Computed values

We ran r2SCAN on Ba2ScTaS6 (P21/c) (remark: without LO-TO splitting) and found that its top zone-centre optical mode is 433 cm-1.
We ran r2SCAN+rVV10 on La2Se2S (Cmc2_1) (remark: without LO-TO splitting) and found that its top zone-centre optical mode is 288 cm-1.
When BaV2O2F8 (P-1) is calculated with r2SCAN+rVV10 (remark: without LO-TO splitting), the top zone-centre optical mode is 1086 cm-1.
When Pr3Si6N11 (P4bm) is calculated with r2SCAN (remark: without LO-TO splitting), the top zone-centre optical mode is 1162 cm-1.
We ran r2SCAN on CaPt5 (P6/mmm) (remark: without LO-TO splitting) and found that its top zone-centre optical mode is 229 cm-1.
When Mn5Co (Cmmm) is calculated with r2SCAN (remark: without LO-TO splitting), the top zone-centre optical mode is 251 cm-1.
When Ag2HgSiTe2Se2 (C2) is calculated with r2SCAN+rVV10 (remark: without LO-TO splitting), the top zone-centre optical mode is 413 cm-1.
We ran r2SCAN on BaHfS3 (Pnma) (remark: without LO-TO splitting) and found that its top zone-centre optical mode is 434 cm-1.
We ran r2SCAN on Ba5Y8Zn4O21 (I4/m) (remark: without LO-TO splitting) and found that its top zone-centre optical mode is 598 cm-1.
When ordered Ba0.5Ca0.5O (Pnma) is calculated with r2SCAN (remark: without LO-TO splitting), the top zone-centre optical mode is 502 cm-1.
We ran r2SCAN on La3NbO4Se2F2 (Pnma) (remark: has imaginary modes; without LO-TO splitting) and found that its top zone-centre optical mode is 843 cm-1.
When Na5NbO5 (C2/c) is calculated with r2SCAN (remark: without LO-TO splitting), the top zone-centre optical mode is 742 cm-1.
When rock-salt BaO (Fm-3m) is calculated with r2SCAN (remark: without LO-TO splitting), the top zone-centre optical mode is 103 cm-1. In experiments on it, the highest zone-centre phonon is 146 cm⁻¹ (infrared TO mode).
When Zn5In2Te8 (I-4m2) is calculated with r2SCAN+rVV10 (remark: without LO-TO splitting), the top zone-centre optical mode is 210 cm-1.
When CaPdSeO6 (P312) is calculated with r2SCAN (remark: without LO-TO splitting), the top zone-centre optical mode is 699 cm-1.
When In3PO4 (P6_3) is calculated with r2SCAN (remark: without LO-TO splitting), the top zone-centre optical mode is 998 cm-1.